With RPBE+D3+SOC, we obtain for CuAu-ordered Ga2PAs (space group P-4m2) an atomic volume of 21.9 Å3/atom.
Calculations on the lanthanum copper oxide LaCuO₃ (space group #221) (initialized in Pm-3m symmetry) with DFT-PBEsol yield a density of states within about 0.2 eV of the Fermi energy of 0.226 states/eV per atom and an E − E(R3̄c) of 22.07 meV per atom.
Calculations on SrAl2ZrO6 (space group R32) with HSE06@PBE yield a computed band-gap energy of 5.47 eV.
Experimentally, unstrained SrTiO3 (Pm-3m) has a volume of 11.85 Å³/atom (diffraction). With DFT-PBEsol, we obtain for SrTiO₃ (strontium titanate) (space group #127) ((110)-plane biaxial strain: -0.8%) an atomic volume of 11.7 Å3/atom.